PBE gives orthorhombic Cs2Au2I3Cl3 (#42) (+1.2% uniaxial strain along [001]) a V/N of 40 Å3/atom.
LDA+SOC gives cubic PbTiO3 (#221) a calculated minimum direct band gap of 1.505 eV.
PBE predicts that cubic AuCu2Co (#216) has a near-Fermi-level density of states (DOS, window half-width ≈ 0.2 eV) of 1.524 states/eV per atom, an avg. Fermi velocity v_F of 1.687 10⁵ m/s, a spin polarization near the Fermi level of -79.60 % and a maximum spin magnetic moment on a single atom of 1.752 Bohr magnetons.
MACE-MPA-0 (machine-learned potential) predicts that HfSi2 (Immm) (remark: doubtful: it relaxed to a cell whose proportions differ from the given one's by over 8%) has a V/N of 16 Å3/atom. In the lab, HfSi2 (Cmcm) shows a volume of 16.23 Å³/atom (diffraction).
PBEsol predicts that trigonal YLaAl2O6 (#164) has a m_e* of 0.40 m0.
PBEsol predicts that RuMnPtNi (Pmmm) has a V/N of 13 Å3/atom.
PBE0@PBE gives hexagonal Ga2TeSe (#186) (-3% biaxial strain in the (0001) plane) a calculated VBM–CBM gap of 1.9 eV. Experiment gives GaTe0.5Se0.5 (alloy, monoclinic, C2/m) a band gap of 1.8 eV (nanostructure, photoluminescence).
PBEsol predicts that Ba2Zr2Hf3O12 (R-3) has a calculated VBM–CBM gap of 4.4 eV.
r2SCAN predicts that cubic WRu2Al (#225) (on the lattice of WFe2Al) has a near-Fermi-level density of states (DOS, window half-width ≈ 0.2 eV) of 0.737 states/eV per atom and an avg. Fermi velocity v_F of 3.222 10⁵ m/s.
r2SCAN gives IrO2 (P42/mnm) (-3% uniaxial strain along [110], other dimensions held) a lowest ω_opt(Γ) (< 0 if imaginary) of 157.9 cm-1.
PET-OMat-S+D3(BJ) (machine-learned potential) gives tetragonal Ba2TiSnO6 (#123) (-1% biaxial strain in the (100) plane) a V/N of 13 Å3/atom.
SevenNet-l3i5 (machine-learned potential) predicts that Nb2WCN2 (Ima2) has a maximum phonon frequency at Γ (simulation cell) of 629.6 cm-1 and a total energy with respect to the Amm2-ordered phase of -2.688 meV atom⁻¹.
HSE06@PBE predicts that In2Al2PAs3 (Cm) (-2.4% uniaxial strain along [010], other dimensions held) has a calculated minimum direct band gap of 1.602 eV.
r2SCAN predicts that ZrTiVN3 (P3m1) (+1.6% uniaxial strain along [1-100], other dimensions held) has a near-Fermi-level density of states (DOS, window half-width ≈ 0.2 eV) of 0.515 states/eV per atom, an elastic strain energy of 3.527 meV atom⁻¹ and a uniaxial stress (tension positive) of 7.208 GPa.
PET-OMat-S (machine-learned potential) gives orthorhombic Rb2As3 (#69) a formation enthalpy of -0.4 eV/atom.
PBE gives monoclinic ZrSiO4 (#14) a calculated minimum direct band gap of 2.779 eV.
LDA gives monoclinic Si4GeSn3 (#3) a near-Fermi-level density of states (DOS, window half-width ≈ 0.2 eV) of 0.023 states/eV per atom.
PBE+D3(BJ) predicts that rhombohedral Ga4TeSe2S (#160) has a m_e* of 0.11 m0.
PET-MAD-S 1.6 (machine-learned potential) predicts that hexagonal ThRu3Si2 (#191) has a formation enthalpy of -0.8 eV/atom.
PET-OMat-S (machine-learned potential) gives rock-salt TaC (#225) (+0.75% biaxial strain in the (110) plane) an elastic strain energy of 2.265 meV atom⁻¹ and a mean biaxial stress (tension positive) of 4.229 GPa.
PBE gives Fe2GeSi (P21) (at 3 GPa) an a of 4.542 Å, a length of lattice vector b of 4.541 Å, a lattice parameter c of 4.550 Å, a density ρ of 7.517 g/cm³, an average nearest-neighbor distance ⟨d_NN⟩ of 2.318 Å and a shortest Fe nearest-neighbour distance of 2.292 Å.
PBEsol gives tetragonal HfNbCr2Mo4 (#123) (-1% uniaxial strain along [001]) (remark: doubtful: the average over energy may be far from the value at the Fermi level itself, and can even change the other way) a near-Fermi-level density of states (DOS, window half-width ≈ 0.2 eV) of 0.666 states/eV per atom.
PBE+U gives EuCdZn10 (I41/amd) a V/N of 17 Å3/atom.
r2SCAN gives MnN (Fm-3m) a magnetic moment of 1.8 μB/atom.
PBEsol predicts that monoclinic NiCuIn2 (#12) has a mean Cu-site bond distance (CN = 10) of 2.642 Å.
PBE+D3(BJ) gives monoclinic AlSbP2Br2 (#10) a near-Fermi-level density of states (DOS, window half-width ≈ 0.2 eV) of 0.233 states/eV per atom.
PET-OMAD-S (machine-learned potential) gives BC8 Si a lowest ω_opt(Γ) (< 0 if imaginary) of 107.0 cm-1.
PBE+D3(BJ) gives orthorhombic WMo3S8 (#25) (+1.6% biaxial strain in the (001) plane) an a of 3.200 Å, a length of lattice vector b of 12.28 Å, a lattice parameter c of 5.433 Å, a density ρ of 5.665 g/cm³, an average nearest-neighbor distance ⟨d_NN⟩ of 2.397 Å and a shortest Mo nearest-neighbour distance of 2.396 Å.
MACE-MPA-0+D3(BJ) (machine-learned potential) predicts that monoclinic Mg2GaAl3O8 (#8) has a V/N of 10 Å3/atom.
rigid-ion Morse (force field) predicts that ZnSiO3 (Imm2) (+1.2% biaxial strain in the (100) plane) has a V/N of 9 Å3/atom. In experiments on unstrained ZnSiO3 (C2/c), the volume is 11.05 Å³/atom (diffraction).
CHGNet 0.3.0 (machine-learned potential) gives monoclinic Zr2CoNiSi4 (#6) (-0.75% biaxial strain in the (001) plane) an elastic strain energy of 0.747 meV atom⁻¹ and a mean biaxial stress (tension positive) of -0.993 GPa.
PBEsol predicts that monoclinic Hf2ZrTiN4 (#10) has a shortest Ti nearest-neighbour distance of 2.210 Å and a longest Ti bond length in the first coordination shell of 2.211 Å.